Calculated properties

| formula | symmetry | system | theory | remark | volume per atom [Å3/atom] | measured |
|---|---|---|---|---|---|---|
| Ni3P2 | P4/mbm, No. 127 | at 6 gigapascals | PET-OMat-S (machine-learned potential) | - | 11.4 | - |
| Ag3Cu5 | P2/m, No. 10 | under biaxial strain of -1.5% in the (001) plane | PET-OMat-S (machine-learned potential) | - | 14.1 | - |
| bcc SF6 | Im-3m | - | PET-OMAD-S+D3(BJ) (machine-learned potential) | - | 14.7 | SF6 (C2/m): volume = 12.64 Å³/atom (diffraction) |
| Fe8Al | I4/mmm, No. 139 | - | DFT (r2SCAN) | doubtful | 11.9 | - |
| Nb8Ni3Pt | C2/m, No. 12 | - | hybrid DFT (HSE06) | - | 15.6 | - |
| InGa3PAs2Sb | P1, No. 1 | - | PET-OMAD-S (machine-learned potential) | - | 24.6 | - |
| CoCu7 | P-6m2, No. 187 | - | SevenNet-l3i5 (machine-learned potential) | - | 11.8 | - |
| Bi3S4 | R-3m, No. 166 | under biaxial strain of -0.8% in the (0001) plane | r²SCAN+D3(BJ) | - | 26.0 | - |
| LuAl2 | P6/mmm, No. 191 | - | hybrid DFT (HSE06) | - | 19.8 | - |
| Ba2Au6AlTl5 | Pm, No. 6 | - | DFT (r2SCAN) | - | 25.5 | - |
| Ir3Ni2GeSi4 | Amm2, No. 38 | - | DFT-PBEsol | - | 13.8 | - |
| Ba2AlAgO4 | P4/mmm | - | DFT-PBEsol | - | 15.4 | - |
| ordered SnS0.75Te0.25 | C2/c, No. 15 | - | DFT-PBEsol | - | 25.4 | - |
| Hf6SnBi2 | P-62m, No. 189 | uniaxial strain ε = -3% along [0001] | DFT (r2SCAN) | - | 22.5 | - |
| Zn3P2O8 | P-1, No. 2 | - | hybrid DFT (HSE06) | - | 11.4 | Zn3P2O8 (C2/c): volume = 12.80 Å³/atom (diffraction) |
| monoclinic Cu2SiS3 | Cc, No. 9 | under biaxial strain of +1.5% in the (001) plane | hybrid DFT (HSE06) | - | 18.2 | - |
| Sc4CoPt3 | Pmm2, No. 25 | - | DFT-PBEsol | - | 17.5 | - |
| MgZrPd2 | I4mm, No. 107 | - | DFT (r2SCAN) | - | 17.5 | - |
| Zn4SSe2Te | R3m, No. 160 | - | DFT (r2SCAN) | - | 23.3 | - |
| CaV3O8 | P21/m, No. 11 | - | DFT-PBEsol | - | 12.3 | - |
| AlGa3P2As2 | Cm | at 3 GPa | DFT (r2SCAN) | - | 20.8 | - |
| OII-HfO2 | - | uniaxial strain ε = -1% along [010] | DFT (r2SCAN) | - | 9.7 | unstrained HfO2 (P21/c): volume = 11.53 Å³/atom (diffraction) |
| RbMnSb | P4/nmm, No. 129 | - | BEEF-vdW | - | 32.8 | volume = 31.60 Å³/atom (diffraction) |
| Nb9AsO25 | P4/n, No. 85 | uniaxial strain ε = +1.5% along [110] | r²SCAN+rVV10 | - | 13.5 | - |